Computed values

| formula | space group | system | measured | functional | volume [A^3/atom] |
|---|---|---|---|---|---|
| Ti$_4$CoCu$_8$Al$_3$ | #123 | pressure: 16 GPa | - | SevenNet-l3i5 (machine-learned potential) | 12.4 |
| ScSe$_3$ | #63 | - | - | rev-vdW-DF2 | 21.2 |
| 6H-ZnS | P63mc | +1.5% uniaxial strain along [11-20] | unstrained ZnS (4-layer polytype, P63mc): volume = 19.81 Å³/atom (diffraction) | DFT-PBEsol | 19.4 |
| AsSe$_2$ | #166 | - | - | rVV10 | 24.0 |